Simulation summary

- PdWP2 (P63/mmc), on the lattice of NiWP2: DFT-r2SCAN average nearest-neighbour interatomic distance 2.376 Å, mean Pd-site bond distance (CN = 6) 2.374 Å
- CsBiSeTe (R3m): DFT-PBEsol compression modulus 30 GPa
- LiScSTe (P3m1): mBEEF (remark: doubtful: the cell isn't fully relaxed) V/N 23.9 Å^3/atom
- LaCu (P6_3/mmc), in the LaIr lattice: HSEsol (remark: doubtful) ⟨vF⟩ 3.690 10⁵ m/s
- Sc2NbZn (P4/mmm): DFT-r2SCAN density of electronic states g(E) within roughly 0.2 eV on either side of the Fermi level 0.823 states/eV per atom, ⟨vF⟩ 3.113 10⁵ m/s
- InAl4P2Sb3 (R3m): PET-OMat-S (machine-learned potential) formation energy -0.20 eV per atom
- TaPt2 (Immm), at 3 GPa: DFT-r2SCAN V/N 15.6 Å^3/atom [lab value: TaPt2 (Cmcm) at ambient pressure: volume 15.90 Å³/atom (diffraction)]
- ScPdAgZn (F-43m): MACE-MPA-0 (machine-learned potential) wavenumber of the lowest-lying optical phonon at the Brillouin zone centre (negative if imaginary) 85.67 cm-1